Calculated properties

Task: estimate the DFT-HSE06 result for Sr4Ta6O19 [I23].
Answer: calculated smallest direct gap 3.81 eV and calculated band gap with SOC 3.80 eV

Task: estimate the DFT-HSE06 result for Ca5FeSi6O18 [P-1].
Answer: calculated smallest direct gap 4.01 eV

Task: estimate the DFT-HSE06 result for Ba2Hf7O16 [R-3].
Answer: calculated smallest direct gap 5.94 eV, calculated band gap with SOC 5.73 eV, crystallographic density D$_x$ 9.15 g cm⁻³ and energy relative to competing phases 38 meV/atom

Task: estimate the r2SCAN+rVV10 result for triclinic lithium cadmium borate (LiCdBO$_3$) [P$\bar{1}$].
Answer: calculated smallest direct gap 3.11 eV

Q: What does DFT-HSE06 give for monoclinic La$_2$MgRhO$_6$ [P2$_1$/c]?
A: The calculated smallest direct gap is 1.57 eV.

Task: estimate the DFT-HSE06 result for tetragonal NaAgO [I4/mmm].
Answer: calculated smallest direct gap 2.63 eV

Q: What does HSE06+D3 give for orthorhombic dineodymium trisulfide (Nd$_2$S$_3$) [Pnma] (remark: 4f levels left out)?
A: The calculated smallest direct gap is 1.39 eV and the calculated band gap with SOC is 1.32 eV.
As measured, Nd2S3 (phase not stated) has a band gap of 2.65 eV. As measured, Nd2S3 (γ, Th3P4-defect structure, I-43d) has an optical gap of 3.0 eV (approximate, optical absorption).

Task: estimate the DFT-HSE06 result for orthorhombic Cu$_2$HgIn$_2$S$_5$ [C222$_1$].
Answer: calculated smallest direct gap 0.94 eV and calculated band gap with SOC 0.94 eV

Q: What does DFT-HSE06 give for tetragonal Mg$_4$Te$_3$Se [P$\bar{4}$m2]?
A: The calculated smallest direct gap is 3.06 eV.

Q: What does DFT-HSE06 give for trigonal MnCr$_2$O$_8$ [P$\bar{3}$]?
A: The calculated smallest direct gap is 2.95 eV.

Task: estimate the DFT-HSE06 result for rhombohedral NaInSe$_2$ [R$\bar{3}$m].
Answer: calculated smallest direct gap 2.12 eV and calculated band gap with SOC 1.78 eV

Q: What does r2SCAN+U give for monoclinic Cu$_2$VO$_3$(AsO$_4$) [Cm]?
A: The calculated smallest direct gap is 2.24 eV and the calculated band gap with SOC is 2.15 eV.

Q: What does DFT-HSE06 give for rhombohedral CaMn(CO$_3$)$_2$ [R$\bar{3}$]?
A: The calculated smallest direct gap is 5.54 eV.

Task: estimate the DFT-HSE06 result for tetragonal Ca$_{12}$Ga$_{14}$O$_{33}$ [I$\bar{4}$].
Answer: calculated smallest direct gap 2.78 eV and calculated band gap with SOC 2.77 eV

Q: What does DFT-HSE06 give for CsBiCdTe3 [Cmcm]?
A: The calculated smallest direct gap is 1.51 eV and the calculated band gap with SOC is 0.71 eV.

Task: estimate the DFT-HSE06 result for triclinic Cs$_2$PbO$_2$ [P$\bar{1}$].
Answer: calculated smallest direct gap 2.70 eV

Task: estimate the DFT-HSE06 result for AlGeTe [R-3m].
Answer: calculated smallest direct gap 1.26 eV and calculated band gap with SOC 1.20 eV

Q: What does DFT-HSE06 give for orthorhombic SrLaScO$_4$ [Cmc2$_1$]?
A: The calculated smallest direct gap is 5.42 eV, the calculated band gap with SOC is 5.41 eV, the crystallographic density D$_x$ is 5.42 g cm⁻³ and the energy relative to competing phases is 34 meV/atom.

Q: What does DFT-HSE06 give for BaGaAlSe4 [P4/nbm]?
A: The calculated smallest direct gap is 3.20 eV and the calculated band gap with SOC is 2.71 eV.

Task: estimate the DFT-HSE06 result for orthorhombic ScAsTe [Pnma].
Answer: calculated smallest direct gap 0.66 eV and calculated band gap with SOC 0.50 eV

Q: What does DFT-HSE06 give for BeGeN2 [Pna21]?
A: The calculated smallest direct gap is 4.97 eV and the calculated band gap with SOC is 4.96 eV.
In the lab, BeGeN2 (Pmc21) shows a band gap of 4.9 eV (powder, diffuse reflectance).

Task: estimate the HSE06+D3 result for monoclinic Ag$_2$ZnGeTe$_3$S [Cm].
Answer: calculated smallest direct gap 0.60 eV, calculated band gap with SOC 0.50 eV, crystallographic density D$_x$ 5.96 g cm⁻³ and energy relative to competing phases 101 meV/atom

Q: What does DFT-HSE06 give for orthorhombic calcium scandium oxide (CaSc$_2$O$_4$) [Cmcm]?
A: The calculated smallest direct gap is 4.69 eV.

Q: What does DFT-HSE06 give for gadolinium zirconate pyrochlore?
A: The calculated smallest direct gap is 4.71 eV and the calculated band gap with SOC is 4.59 eV.

Task: estimate the DFT-HSE06 result for monoclinic lithium triniobate (LiNb$_3$O$_8$) [P2$_1$/c].
Answer: calculated smallest direct gap 4.69 eV and calculated band gap with SOC 4.64 eV
In experiments on it, the band gap is 3.71 eV (powder, diffuse reflectance) and the band gap is 3.76 eV (powder, diffuse reflectance).

Task: estimate the DFT-HSE06 result for tetragonal Zn$_2$GeSe$_4$ [I$\bar{4}$2m].
Answer: calculated smallest direct gap 2.54 eV and calculated band gap with SOC 2.40 eV

Q: What does DFT-HSE06 give for CdAl4P4Se [R3m]?
A: The calculated smallest direct gap is 3.13 eV.

Task: estimate the DFT-HSE06 result for AgMg4Ti5O16 [P1].
Answer: calculated smallest direct gap 1.71 eV

Q: What does DFT-HSE06 give for cubic Bi$_{12}$SnO$_{20}$ [I23]?
A: The calculated smallest direct gap is 3.97 eV and the calculated band gap with SOC is 3.22 eV.
When it is measured, the band gap is 2.86 eV (powder, 295 K, diffuse reflectance).

Q: What does DFT-HSE06 give for wurtz-stannite Cu$_2$MgSiS$_4$?
A: The calculated smallest direct gap is 3.09 eV.
As measured, it has a band gap of 3.2 eV (powder, UV/Vis/NIR diffuse reflectance).

Q: What does HSE06+D3 give for t-barium tin tetrafluoride?
A: The calculated smallest direct gap is 4.50 eV, the calculated band gap with SOC is 4.40 eV, the crystallographic density D$_x$ is 5.46 g cm⁻³ and the energy relative to competing phases is -20 meV/atom.
Measurements on it find a density of 5.15 g/cm³ (tetragonal, X-ray density).

Q: What does DFT-HSE06 give for monoclinic Na$_2$ZnO$_2$ [P2$_1$/c]?
A: The calculated smallest direct gap is 3.09 eV, the crystallographic density D$_x$ is 3.63 g cm⁻³ and the energy relative to competing phases is -3 meV/atom.